First-principles data

compound  symmetry  case  functional  remark  result  lab value
K2ZnTe2  #72  -  PET-OMAD-S (machine-learned potential)  -  lowest q = 0 optical phonon frequency ν_opt (minus sign if imaginary) 46.49 cm^-1  -
RhGeO4  #65  +2% uniaxial deformation along [010], cell otherwise fixed  PBEsol  -  density of states within about 0.2 eV of the Fermi energy 0.507 states/eV per atom; E(ε) − E(0) 6.564 meV atom⁻¹; uniaxial stress (tension positive) 10.06 GPa  -
Na4BaBi2  R-3m  -  SG4  without LO-TO splitting  highest optical phonon frequency at Γ 187 cm^-1  -
PdS2Cl2  C2/m  -  rVV10  doubtful  ω_max(Γ) of the simulation cell 416.5 cm^-1  -
HgCdSe2  #26  -  Stillinger-Weber (force field)  without LO-TO splitting  highest optical phonon frequency at Γ 244 cm^-1  -
GaAl2N2P  P3m1  -  r²SCAN-L  -  density of states within about 0.2 eV of the Fermi energy 0.063 states/eV per atom  -
CoTaO3  #148  lattice parameters set to CoVO3 values  r2SCAN  -  net magnetization 0.40 μB per atom  -
V6WGe  #200  -  PBEsol  -  ρ(300 K) 92.5 μΩ·cm  -
RbHS  #63  -  PBEsol  -  static dielectric constant ε_0 6.4  -
TaWCN  #25  -  HSE12  -  calculated VBM–CBM gap 0.00 eV  -
TaMoIr2  Cmmm  -  PBEsol  -  calculated VBM–CBM gap 0.00 eV  -
Ir6Zn3ZrAl2  Immm  +0.75% biaxial strain in the (100) plane  PET-OMat-S (machine-learned potential)  -  lowest q = 0 optical phonon frequency ν_opt (minus sign if imaginary) 78.47 cm^-1  -
Cd4HgZnS6  #156  -  MACE-MPA-0 (machine-learned potential)  -  formation energy per atom -0.57 eV per atom  -
BaSrF4  #123  -  SevenNet-l3i5 (machine-learned potential)  -  volume per atom 18.6 Å^3/atom  -
Bi4Te4SeS  #10  -  optB86b-vdW  -  ΔH_mix relative to Bi2Te2Se (R-3m) and Bi2Te2S (R-3m) 2.290 meV atom⁻¹  -
LaCo2Al  #166  -  rSCAN  -  net magnetization 0.76 μB per atom  -
Ti4SiGe3Te4  #121  -  HSE06  doubtful: it includes the strain energy of another functional's geometry  ΔH_mix relative to TiGeTe (P4/nmm) and TiSiTe (P4/nmm) 10.46 meV atom⁻¹  -
Mo2RuAl3  #194  lattice parameters set to Nb2RuAl3 values  PBEsol  -  density of states within about 0.4 eV of the Fermi energy 0.572 states/eV per atom  -
Mg2Si  #225  under uniaxial strain of -1% in the [111] direction  HSE06  -  volume per atom 21.0 Å^3/atom  unstrained Mg2Si (Fm-3m): volume 21.34 Å³/atom (diffraction)
Cs2KLaI6  Fm-3m  -  SG4  -  mean electronic dielectric constant ε_∞ 3.163; direction-averaged n(0) 1.778; Δn (n_e − n_o) 0.000  -
MgRuIrAl  #216  -  LDA  -  density of states within about 0.2 eV of the Fermi energy 0.815 states/eV per atom; ⟨v_F⟩ 5.318 10⁵ m/s  -
Y10ZnIn  #139  -  PBEsol  -  longitudinal wave velocity of the polycrystalline aggregate 3.904 km s⁻¹; S-wave velocity of the polycrystalline material 2.190 km s⁻¹; θ_D^el 236.9 K  -
Sr3In  #123  -  PBEsol  -  θ_D^el 159.6 K  -
Nb3CuAg  I4mm  -  HSE06  -  volume per atom 16.7 Å^3/atom  -
Mg4ZnHgO6  #12  -  r²SCAN+D3(BJ)-ATM  -  conduction-band effective mass 0.30 m0  -
SrGa4S7  C2/c  -  r²SCAN+rVV10  -  volume per atom 24.1 Å^3/atom  -
ilmenite-type ZnSnO3  #148  under uniaxial strain of +1.2% in the [0001] direction  r2SCAN  -  lowest q = 0 optical phonon frequency ν_opt (minus sign if imaginary) 115.3 cm^-1  -
Sc2HfGa5  #107  -  PBEsol  -  formation energy per atom -0.56 eV per atom  -
TlK4CuO2S  #123  -  MS-B86bl  -  formation energy per atom -0.84 eV per atom  -
Sn2GeSi2  #166  -  HSE06  -  volume per atom 26.2 Å^3/atom  -
Ta2VNi  P4/mmm  -  PBEsol  -  lowest q = 0 optical phonon frequency ν_opt (minus sign if imaginary) 102.0 cm^-1  -
VRuCoSi3  #160  -  rev-vdW-DF2  -  volume per atom 14.2 Å^3/atom  -